First-principles data

formula, space group, system, measured, method, volume per atom [Å³/atom]
rock-salt BaSe, Fm-3m, at 4 GPa, BaSe (Fm-3m) at ambient pressure: volume = 35.94 Å³/atom (diffraction), PBEsol, 32.6